Calculated properties

r2SCAN shifted to the HSE06 gap predicts that RuAg3Sr2O6 (space group C2/m, No. 12) has a RI at 589 nm (along b) of 2.51, a 589 nm refractive index along an indicatrix axis inclined at 5° to a of 2.56 and a refractive index (589 nm, nearly ⊥ ab plane) of 2.80. r2SCAN + spin-orbit coupling gives CdF4 (space group C2/m, No. 12) an energy separation of the spin-split valence bands of 0.00 meV, a valence-band spin-splitting strength αv of 0.00 eV Å, a spin splitting of the conduction band of 0.00 meV and a k-linear conduction-band spin-splitting coefficient of 0.00 eV Å. r²SCAN gives InNb2Ta (space group P4/mmm, No. 123) an unscreened free-electron (Drude) plasma energy of 3.62 eV, an unscreened plasma energy (minimum over polarisation directions) of 3.21 eV, a lowest volume plasmon energy Ep of 18.98 eV, a plasmonic figure of merit −ε′/ε″ at 633 nm of 0.11, an absorptance averaged over the solar spectrum in the opaque limit of 39 % and a luminous transmittance of a 10 nm thick film of 19 %. r²SCAN gives hcp iridium an atomic volume of 14.3 Å³ per atom. Experimentally, Ir (Fm-3m) has a volume of 14.15 Å³/atom (diffraction).